crystal  symmetry  system  functional  average volume per atom [Å³/atom]  expt.
Ta  Im-3m  -  DFT (PBE)  18.3  volume = 18.06 Å³/atom (diffraction)
rock-salt LaN  Fm-3m  -  DFT-LDA  18.0  volume = 18.50 Å³/atom (diffraction)
Sn$_{7}$Si$_{5}$ (tin silicide)  P3m1, trigonal  +1.2% uniaxial strain along [11-20]  DFT (PBEsol)  28.1  -
cubic double perovskite Sr$_{2}$ZnMoO$_{6}$  -  at 2.5 GPa  DFT (PBE)  12.7  Sr2ZnMoO6 (I4/m) at ambient pressure: volume = 12.46 Å³/atom (diffraction)